Computed values

When the (0001) surface plane of Pd3AuBi6Sb2 (No. 148) (11.9 Å slab) is calculated with r²SCAN, the WF is 4.2 eV.
When a (001) thin film of Sc3Se (~8 Å thick) is calculated with HSE06, the WF is 3.2 eV.
We ran HSEsol on the (001) surface plane of Cs4RuO4 (No. 87) (5.9 Å slab) (remark: not the ground state) and found that its CBM depth below vacuum is 0.7 eV.
When Cs4BeAsP (No. 160) is calculated with r²SCAN, the transverse sound velocity vt of the polycrystalline aggregate is 1.327 km/s and the Debye temperature derived from elastic moduli is 126.9 K.
We ran r²SCAN on a neutral Ni vacancy in SrMnNiGe2 (I-4m2) (25-atom cell) and found that its average nearest-neighbor outward relaxation at the defect site is 0.069 Å and its maximum atomic displacement in the host lattice is 0.099 Å.
We ran MS-PBEl on a bromine atom occupying a fluorine lattice site (Br(F)) in rhodium trifluoride (No. 227) (substituted fraction x = 1/24) (remark: doubtful: it includes the strain energy of another functional's geometry) and found that its substitution energy is 1.7 eV.
We ran optB88-vdW on a platinum atom occupying a gold lattice site (Pt(Au)) (site 1 of 2) in AuIn2 (No. 157) (substituted fraction x = 1/9) (remark: doubtful: it includes the strain energy of another functional's geometry) and found that its substitution energy is -0.7 eV.
We ran HSE06 on a hafnium atom occupying a vanadium lattice site (Hf(V)) in tetragonal zircon BVO (No. 141) (25% Hf-doped) and found that its calculated maximum bandgap in the neighbourhood of the Fermi energy is 3.120 eV and its calculated HOMO-LUMO gap is 0.000 eV.
When ZrIrP (No. 189) is calculated with PET-MAD-S 1.6 (machine-learned potential), the elastic stiffness coefficient c44 is 78.62 GPa, the Poisson's ratio (Voigt–Reuss–Hill average) is 0.311, the longitudinal acoustic velocity (polycrystalline average) is 5.229 km/s, the transverse sound velocity vt of the polycrystalline aggregate is 2.738 km/s and the Debye temperature derived from elastic moduli is 365.8 K.
When neutral copper in an interstitial position (Cu(i)) in LaAuS2 (No. 57) (supercell of 32 atoms) is calculated with r²SCAN, the maximum atomic displacement in the host lattice is 0.242 Å.
We ran GGA-PBEsol on Ti2Pd9Al (No. 123) and found that its near-Fermi-level density of states (DOS, window half-width ≈ 0.4 eV) is 0.491 states/eV per atom.
We ran HSE06 on the (101) surface of Ti4CrGe3 (I4/mcm) (8.8 Å film) and found that its near-Fermi-level density of states (DOS, window half-width ≈ 0.2 eV) is 0.557 states/eV per atom.
When the (010) surface plane of SrGa2Al (No. 62) (10.4 Å slab) is calculated with HISS (remark: doubtful: it includes the strain energy of another functional's geometry), the γ_surf is 1.0 J/m2.
When a chromium atom occupying a tungsten lattice site (Cr(W)) (next to 6 Te) in ordered W0.5Mo0.5S0.25Te1.75 (No. 156) (substituted fraction x = 1/6) is calculated with r²SCAN+rVV10, the unit cell dimension a is 3.484 Å, the cell parameter along the c axis is 27.95 Å, the average bond length at the dopant site (6 nearest neighbors) is 2.636 Å and the relative change in mean atomic volume is -0.453 %.
When the (111) surface plane of Fe3As (No. 221) (4.1 Å slab) is calculated with r²SCAN+rVV10, the magnetic moment is 2.2 μB per atom.
We ran GGA-PBEsol on a zinc atom occupying a chromium lattice site (Zn(Cr)) (4-fold site) in CuCr5Se8 (No. 119) (substituted fraction x = 1/10) and found that its near-Fermi-level density of states (DOS, window half-width ≈ 0.4 eV) is 0.284 states/eV per atom, its spin polarization P close to the Fermi level is 85.53 %, its total magnetic moment per cell is 26 μB and its maximum site-projected spin moment is 3.114 μB.
When the (110) surface plane of TaAu5 (No. 12) (5.6 Å slab) is calculated with r²SCAN, the γ_surf is 1.2 J/m2.
We ran r²SCAN on the (110) surface plane of Zr4WZn3 (No. 123) (4.7 Å slab) and found that its γ_surf is 1.9 J/m2.
We ran r²SCAN+rVV10 on the (001) surface of SrFeN2 (P21/c) (12.3 Å film) (remark: doubtful: it includes the strain energy of another functional's geometry) and found that its γ_surf is 1.2 J/m2.
When the (010) surface plane of V2Ti2O7 (No. 12) (4.3 Å slab) is calculated with r²SCAN+D3(BJ)-ATM (remark: doubtful: it includes the strain energy of another functional's geometry), the γ_surf is 1.4 J/m2.
We ran PET-OMat-S (machine-learned potential) on a silicon atom occupying a phosphorus lattice site (Si(P)) in ordered In0.2Al0.8P0.2As0.8 (No. 8) (substituted fraction x = 1/5) and found that its substitution energy is 1.8 eV.
We ran r²SCAN on a neutral palladium antisite on the sulfur site (Pd(S)) in PdBiS (No. 198) (supercell of 24 atoms) and found that its near-Fermi-level density of states (DOS, window half-width ≈ 0.4 eV) is 0.379 states/eV per atom.
We ran rev-vdW-DF2 on SbS2 (C2/m) and found that its E_f is -0.3 eV/atom.
When eta-Ta2N3 is calculated with r²SCAN, the unit cell dimension a is 8.189 Å, the cell parameter along the b axis is 2.981 Å, the cell parameter along the c axis is 8.149 Å, the mass density is 13.49 g cm⁻³, the average distance from each atom to its closest neighbor is 2.124 Å and the mean interatomic distance between tantalum and its 7 nearest neighbouring atoms is 2.170 Å. As measured, it has a = 8.18, b = 2.968, c = 8.147 Å (powder X-ray diffraction, on the paper's own axes).